At the DFT (PBEsol) level, the point defect V_Ga⁰ (9-fold site) in Ga₆NiCa in P4/mmm (32-atom cell, from the pure elements) shows an energy of formation of 1.2 eV.
At the MACE-MPA-0 (machine-learned potential) level, GaCo₃Ti₂ in P3̄m1 shows an elastic constant C44 of 57.81 GPa, a Poisson's ratio ν_H in the Hill approximation of 0.330, a longitudinal sound velocity v_l (polycrystalline) of 5.970 km/s, a transverse wave speed c_T in a polycrystalline solid of 3.005 km/s and an elastic-constant Debye temperature T_D of 430.8 K.
At the HSE06 hybrid DFT level, the (101) facet of Pt₃Mg₅ in I4/mcm (11.7 Å film) (remark: doubtful: it includes the strain energy of another functional's geometry) shows a surface energy of 1.1 J/m^2.
According to r2SCAN+SOC, Pd₄Cr in I4/m (remark: not the ground state) has a DOS near E_F (about ±0.2 eV) of 1.184 states/eV per atom, a maximum local spin moment of 3.504 μB and a maximum absolute local orbital moment of 0.030 μB.
According to DFT (PBEsol), AlZr₃O in Cmcm has an enthalpy of formation of -1.4 eV atom⁻¹.
At the r2SCAN-L level, the point defect V_Au⁰ (4-fold site) in AlGaAu₂Y in P4/nmm (30-atom cell, from the pure elements) (remark: doubtful: it includes the strain energy of another functional's geometry) shows an energy of formation of 0.9 eV.
At the r2SCAN meta-GGA level, the point defect V_Zr⁰ (site 1 of 2) in MoWZr₂C₄ in P2/m (32-atom cell, from the pure elements) shows an energy of formation of 5.2 eV.
According to HSE06 hybrid DFT, a (111)-oriented slab of TaH₂ (about 10 Å thick) has a work function of 4.0 eV.
At the r2SCAN meta-GGA level, the point defect Mg_Ni in cubic perovskite NiSrO₃ (1 in 8) (remark: doubtful) shows a substitution energy of -2.8 eV.
According to SCAN+rVV10, the (110) facet of InTl₄Br₅ in I4/m (22.0 Å film) has an electron affinity of 3.0 eV.
Experimentally, bulk Cu2SiS3 (Cc) has a band gap of 2.56 eV (powder). At the r2SCAN meta-GGA level, the (010) facet of Cu₂SiS₃ in Fdd2 (16.5 Å film) shows a theoretical electronic band gap of 1.0 eV.
At the WC level, AuRh₂Mg₈ in P1̄ shows a DOS near E_F (about ±0.4 eV) of 0.353 states/eV per atom.
According to DFT (PBEsol), a neutral N vacancy (site 1 of 2) in YHf5N6 in C2/m (36-atom cell) has a DOS near E_F (about ±0.4 eV) of 0.301 states/eV per atom.
At the HISS level, the (001) surface of CsHg2GaSe4 in I222 (4.6 Å film) shows an electron affinity of 2.8 eV.
According to HSE06 hybrid DFT, the (100) facet of ZnAgHf in I4mm (7.6 Å film) (remark: doubtful: it includes the strain energy of another functional's geometry) has a surface energy of 1.6 J/m^2.
According to PET-OMat-S (machine-learned potential), the (100) facet of SnZn₂SiAs₄ in I4̄2m (14.2 Å film) has a surface energy of 0.7 J/m^2.
According to HSE06 hybrid DFT, the (100) facet of Sn₂Au₃Sr in C2/m (8.3 Å film) has a theoretical electronic band gap of 0.0 eV.
At the r2SCAN meta-GGA level, the point defect Cl_P in Rh₄SiP in R3̄m (1 in 4) shows a DOS near E_F (about ±0.4 eV) of 0.471 states/eV per atom.
According to HISS, SrO2 in Immm has a theoretical electronic band gap of 5.3 eV.
According to TM, the point defect Nᵢ⁰ in Sc₆Mg₂C in Fm3̄m (36-atom cell) (remark: doubtful: the average over energy may be far from the value at the Fermi level itself, and can even change the other way) has a DOS near E_F (about ±0.4 eV) of 1.012 states/eV per atom.
At the SevenNet-l3i5 (machine-learned potential) level, Bi₂CaO₄ in C2/m shows a cell volume per atom of 18 Å^3/atom.
At the r2SCAN meta-GGA level, AgPtRh in P4/nmm shows a DOS near E_F (about ±0.4 eV) of 0.899 states/eV per atom.
At the rev-vdW-DF2 level, GaIn₃Se₄ in Cm (remark: doubtful: the gap is so narrow that the bands may be crossed or inverted) shows a theoretical electronic band gap of 0.1 eV.
According to HSE06 hybrid DFT, the (101) facet of AlRu₅Ti₄ in P4/mmm (11.9 Å film) has a DOS near E_F (about ±0.2 eV) of 0.229 states/eV per atom.